First-principles data

Task: estimate the PBE+D3(BJ) result for TaSe2 in P63/mmc (on the lattice of TaS2) (remark: without LO-TO splitting).
Answer: highest phonon wavenumber at q = 0 (without LO–TO splitting) 303 cm^-1

Q: What does MACE-MPA-0 (machine-learned potential) give for PbSb2O6 in R-3m, #166 (remark: without LO-TO splitting)?
A: The highest phonon wavenumber at q = 0 (without LO–TO splitting) is 778 cm^-1.

Task: estimate the PET-OMat-S (machine-learned potential) result for Pd5Ni3 in Cmm2, #35 (remark: without LO-TO splitting).
Answer: highest phonon wavenumber at q = 0 (without LO–TO splitting) 243 cm^-1

Task: estimate the MACE-MPA-0 (machine-learned potential) result for Ta2Ru2NiCo3 in C2/m (remark: without LO-TO splitting).
Answer: highest phonon wavenumber at q = 0 (without LO–TO splitting) 246 cm^-1

Q: What does rSCAN give for a 2D sheet of HfSSe (in-plane εxx = εyy = +2.4%) (remark: without LO-TO splitting)?
A: The highest phonon wavenumber at q = 0 (without LO–TO splitting) is 298 cm^-1.

Task: estimate the SevenNet-0 (machine-learned potential) result for HfV2TiSi8 in Cm, #8 (remark: doubtful: it relaxed to a cell whose proportions differ from the given one's by over 8%; without LO-TO splitting).
Answer: highest phonon wavenumber at q = 0 (without LO–TO splitting) 408 cm^-1

Q: What does PBEsol give for K2PdCl4 in P4/mmm, #123 (+0.75% isotropic strain within the (001) plane) (remark: without LO-TO splitting)?
A: The highest phonon wavenumber at q = 0 (without LO–TO splitting) is 334 cm^-1.
In the lab, unstrained K2PdCl4 (P4/mmm) shows a highest zone-centre phonon of 332 cm⁻¹ (powder, far-infrared spectrum).

Task: estimate the MACE-MPA-0 (machine-learned potential) result for MoNiSi in F-43m, #216 (in the unit cell of TaNiSi) (remark: without LO-TO splitting).
Answer: highest phonon wavenumber at q = 0 (without LO–TO splitting) 229 cm^-1

Q: What does PBE give for cubic BaZrO3 in Pm-3m, #221 (-2.25% isotropic strain within the (001) plane) (remark: without LO-TO splitting)?
A: The highest phonon wavenumber at q = 0 (without LO–TO splitting) is 539 cm^-1.
In experiments on unstrained BaZrO3 (cubic perovskite, Pm-3m), the highest zone-centre phonon is 516 cm⁻¹ (single crystal, infrared reflectivity with Kramers-Kronig analysis).

Task: estimate the EAM (force field) result for PtNi4Cu5 in P4/mmm, #123 (remark: doubtful: it relaxed to a cell whose proportions differ from the given one's by over 8%; without LO-TO splitting).
Answer: highest phonon wavenumber at q = 0 (without LO–TO splitting) 259 cm^-1

Q: What does PBEsol give for W2MoSi6 in C222 (-1.2% biaxial strain in the (100) plane) (remark: without LO-TO splitting)?
A: The highest phonon wavenumber at q = 0 (without LO–TO splitting) is 437 cm^-1.

Q: What does MACE-MPA-0 (machine-learned potential) give for a sheet of HfZrS4 (+2.4% uniaxial strain along a shortest lattice vector) (remark: without LO-TO splitting)?
A: The highest phonon wavenumber at q = 0 (without LO–TO splitting) is 310 cm^-1.

Q: What does PET-OMat-S (machine-learned potential) give for Pt3Zn3Sn2 in Pm (remark: without LO-TO splitting)?
A: The highest phonon wavenumber at q = 0 (without LO–TO splitting) is 205 cm^-1.

Task: estimate the PBEsol result for NiSi in Pmmn, #59 (remark: without LO-TO splitting).
Answer: highest phonon wavenumber at q = 0 (without LO–TO splitting) 414 cm^-1
Measurements on NiSi (Pnma) find a highest zone-centre phonon of 398 cm⁻¹ (film, Raman scattering at room temperature).

Task: estimate the r²SCAN result for AgInAsCl in P3m1, #156 (+2% equibiaxial strain in (0001), other strain components zero) (remark: without LO-TO splitting).
Answer: highest phonon wavenumber at q = 0 (without LO–TO splitting) 222 cm^-1

Q: What does MACE-MPA-0 (machine-learned potential) give for BaEuAl8 in Cmmm (remark: without LO-TO splitting)?
A: The highest phonon wavenumber at q = 0 (without LO–TO splitting) is 346 cm^-1.

Q: What does PBEsol+U give for Cu3In2ScO6 in P-3m1 (remark: without LO-TO splitting)?
A: The highest phonon wavenumber at q = 0 (without LO–TO splitting) is 719 cm^-1.

Task: estimate the PBEsol result for MgZnO2 in R3m, #160 (+2.4% equibiaxial strain in (0001), other strain components zero) (remark: without LO-TO splitting).
Answer: highest phonon wavenumber at q = 0 (without LO–TO splitting) 513 cm^-1

Task: estimate the PBEsol result for 3R-CaSi2 in R-3m, #166 (+1.2% isotropic strain within the (0001) plane) (remark: without LO-TO splitting).
Answer: highest phonon wavenumber at q = 0 (without LO–TO splitting) 405 cm^-1
Experimentally, unstrained CaSi2 (layered Zintl phase, R-3m) has a highest zone-centre phonon of 415 cm⁻¹ (powder, Raman spectroscopy).

Q: What does SevenNet-0 (machine-learned potential) give for LiBiO2 in R-3m, #166 (remark: without LO-TO splitting)?
A: The highest phonon wavenumber at q = 0 (without LO–TO splitting) is 409 cm^-1.

Q: What does PBEsol give for Hg6SSe5 in P3m1, #156 (remark: without LO-TO splitting)?
A: The highest phonon wavenumber at q = 0 (without LO–TO splitting) is 245 cm^-1.

Task: estimate the SevenNet-l3i5 (machine-learned potential) result for AuSn2In2 in C222, #21 (remark: without LO-TO splitting).
Answer: highest phonon wavenumber at q = 0 (without LO–TO splitting) 122 cm^-1

Task: estimate the GFN1-xTB (tight binding) result for WS3 in Pm-3m (remark: without LO-TO splitting).
Answer: highest phonon wavenumber at q = 0 (without LO–TO splitting) 425 cm^-1

Task: estimate the Vashishta (force field) result for 4H-SiC in P63mc (+2.4% uniaxial strain along [1-100]) (remark: without LO-TO splitting).
Answer: highest phonon wavenumber at q = 0 (without LO–TO splitting) 1037 cm^-1
As measured, unstrained SiC (3-layer polytype, F-43m) has a highest zone-centre phonon of 795 cm⁻¹ (Raman).